Calculated properties

## GeS2 in Pa-3
LDA results
density of states within about 0.4 eV of the Fermi energy: 0.436 states/eV per atom

## H3Cu2O3Cl in R-3m
LDA results
density of states within about 0.4 eV of the Fermi energy: 0.425 states/eV per atom

## NiFe in Imma
GGA-PBEsol results
density of states within about 0.4 eV of the Fermi energy: 0.966 states/eV per atom
spin polarization P close to the Fermi level: -40.61 %
largest local spin magnetic moment μ_spin: 2.613 μ_B
relative energy E_rel (reference: R-3m ordering): -26.45 meV per atom
experimental value: NiFe (alloy, Fm-3m): ordered moment 2.6 μB (for Fe, neutron diffuse scattering)

## TaMoCN in P-6
GGA-PBEsol results
density of states within about 0.4 eV of the Fermi energy: 0.181 states/eV per atom

## Nb3VO8 in Cmmm
LDA results
remark: not the ground state
density of states within about 0.4 eV of the Fermi energy: 0.551 states/eV per atom
spin polarization P close to the Fermi level: 25.27 %
largest local spin magnetic moment μ_spin: 1.887 μ_B

## WGeSi in Cm
GGA-PBEsol results
density of states within about 0.4 eV of the Fermi energy: 0.198 states/eV per atom

## VMo3Ge4Si4 in Imm2, (001) plane strained biaxially by -1.2%
GGA-PBEsol results
density of states within about 0.4 eV of the Fermi energy: 0.297 states/eV per atom

## Hf3TaSe7Te in P3m1, [0001] axis strained uniaxially by +3%
rVV10 results
density of states within about 0.4 eV of the Fermi energy: 0.286 states/eV per atom
E_strain: 2.617 meV per atom
stress along the uniaxial loading direction (positive for tension): 1.034 GPa

## Cu3PS4 in Pm
LDA results
density of states within about 0.4 eV of the Fermi energy: 0.425 states/eV per atom

## Ta3AlC2 MAX phase, [0001] axis strained uniaxially by -1.5%
r²SCAN results
density of states within about 0.4 eV of the Fermi energy: 0.186 states/eV per atom
E_strain: 3.387 meV per atom
stress along the uniaxial loading direction (positive for tension): -5.318 GPa

## Hf3CN2 in C2/m
LDA results
density of states within about 0.4 eV of the Fermi energy: 0.247 states/eV per atom
ΔE relative to the C2/m ordered structure (50% unlike pairs): 9.678 meV per atom

## CuSe in Cmcm, +1.5% uniaxial strain along [001]
GGA-PBE results
density of states within about 0.4 eV of the Fermi energy: 0.374 states/eV per atom
E_strain: 1.315 meV per atom
stress along the uniaxial loading direction (positive for tension): 1.448 GPa

## LuBa2Cu3O6 in P4/mmm
r2SCAN+SOC results
remark: doubtful: the average over energy may be far from the value at the Fermi level itself, and can even change the other way
density of states within about 0.4 eV of the Fermi energy: 0.358 states/eV per atom

## CuO in Cmce
LDA results
density of states within about 0.4 eV of the Fermi energy: 0.775 states/eV per atom

## SnSi11 in C222, at 6 GPa
SCAN results
density of states within about 0.4 eV of the Fermi energy: 0.333 states/eV per atom

## Mg10AlAs in Amm2
MS2 results
density of states within about 0.4 eV of the Fermi energy: 0.368 states/eV per atom